Calculated properties

PBE+D3(BJ) run on nevskite (BiSe), neutral V(Se) (site 1 of 3), 36-atom supercell, Se-rich conditions finished: formation energy = 1.91 eV
DFT (LDA) run on ClK (No. 221) finished: static dielectric constant κ = 6.9 [experimental value: ClK (Fm-3m): static permittivity 4.64 (302.5 K, at 1 MHz)]
DFT-PBEsol run on cubic BaO3Ti (No. 221), neutral V(Ba), 35 atoms per supercell finished: maximum local spin moment = 0.113 μ_B
PBE+D3(BJ) run on BiSbTe3 (R3m), sheet, 1 layer finished: mean nearest-neighbour distance = 3.051 Å, out-of-plane distance between the outermost atoms = 7.500 Å, lattice parameter a = 4.290 Å
PET-OMat-S (machine-learned potential) run on CoCu (No. 12) finished: bulk modulus B = 169 GPa
SevenNet-l3i5 (machine-learned potential) run on cinnabar-type CdTe (No. 154) finished: E_f = -0.37 eV per atom [experimental value: CdTe (F-43m): formation enthalpy -102.6 kJ/mol (298 K)]
DFT-r2SCAN run on Ti2Zr (No. 187), (11-20) slab, 11.7-Å-thick slab finished: mean nearest-neighbour distance = 2.770 Å, film thickness measured between the outermost atomic centers = 9.638 Å, shortest interatomic distance = 2.637 Å
DFT-r2SCAN run on C15 Fe2Hf, Mn(Fe), sublattice concentration 1/16 finished: average DOS within approximately ±0.4 eV of the Fermi level = 0.467 states/eV per atom, DOS spin polarization near E_F = 2.35 %, net spin magnetic moment per cell = 29.29 μ_B, maximum local spin moment = 2.694 μ_B
r²SCAN+rVV10 run on HfSe6TiZr (No. 8) (remark: doubtful) finished: average DOS within approximately ±0.2 eV of the Fermi level = 0.085 states/eV per atom
PBEsol+D3 run on 3C-SiC (F-43m) finished: mean atomic volume = 10.3 Å3/atom [experimental value: volume 10.35 Å³/atom (diffraction)]
HSE06@PBE run on 4H-S2Sn, free-standing 2D crystal, thickness 1 layer finished: E_vac − E_CBM = 4.94 eV [experimental value: S2Sn (P-3m1): electron affinity 4.16 eV (single crystal, 300 K, slight surface contamination, possible band bending, XPS and IPES)]
HSE06@PBE run on Mg3SSe2 (No. 164), (10-10) slab, 9.8-Å-thick slab finished: calculated minimum vertical band gap = 1.648 eV